Calculated properties

formula & space group & case & observed & theory & remark & result \\
\hline
Li3Cd & Pm-3m & - & - & DFT (PBE) & doubtful: the cell and its end members may not have kept one structure & ΔE_mix vs. Fm-3m Li and Fm-3m Cd -170.4 meV per atom \\
monoclinic Cu2GaAlO4 & C2/m & at a (10-10) biaxial strain of +2.4% & unstrained CuAl0.5Ga0.5O2 (alloy, R-3m): band gap = 2.84 eV (optical absorption) & DFT-LDA & - & calculated largest Eg near the Fermi energy 1.175 eV; calculated E_LUMO − E_HOMO 1.175 eV \\
CdZnSeTe & P3m1 & - & - & DFT (PBE) & - & calculated largest Eg near the Fermi energy 0.796 eV; calculated E_LUMO − E_HOMO 0.796 eV \\
GeSiO4 & I-4 & Sb substituting for Si, 1 in 5 & - & DFT (PBE) & - & cell length a 5.146 Å; unit-cell edge length c 7.595 Å; average distance from the dopant site to its 4 nearest neighbors 1.996 Å; relative change in volume per atom 5.420 % \\
hexagonal ordered Mg0.5Cd0.5Se & P6_3mc & - & - & HSE06 hybrid DFT & - & calculated largest Eg near the Fermi energy 2.219 eV; calculated E_LUMO − E_HOMO 2.219 eV \\
matlockite-type BaFI & P4/nmm & (100) surface, 6.9 Å film & - & DFT (PBE) & - & calculated direct band gap 3.539 eV \\
trigonal MoReS3Te & P3m1 & Sb-on-Te substitution, substituted fraction x = 1/4 & - & DFT (PBE) & - & density of states within about 0.4 eV of the Fermi energy 0.274 states/eV per atom \\
Heusler LuAu2In & - & Al-on-In substitution, dopant: Al, 12.5% & - & DFT (PBE) & - & density of states within about 0.4 eV of the Fermi energy 0.371 states/eV per atom \\
alpha-GeS & - & two-dimensional crystal, 1-layer & GeS (Pnma): electron affinity = 4.11 eV (photoemission ionisation energy minus band gap) & DFT-LDA & - & electron affinity (EA) 3.65 eV \\
trigonal ordered W0.5Mo0.5N & P3m1 & neutral vacancy on the W sublattice, 36-atom supercell at +1% (0001) epitaxial strain & - & DFT (PBE) & - & mean radial shift ⟨Δr⟩ of the defect's first neighbours (negative if inward) 0.081 Å; max. displacement of host atoms 0.145 Å \\
cubic Li3TlTe3 & Pm-3m & - & - & DFT (PBE) & - & average volume per atom 31.2 A^3/atom \\
zinc-blende SiGe & F-43m & (110) surface, 11.8 Å film, hydrogen-capped & - & r2SCAN meta-GGA & - & electron affinity (EA) 3.38 eV \\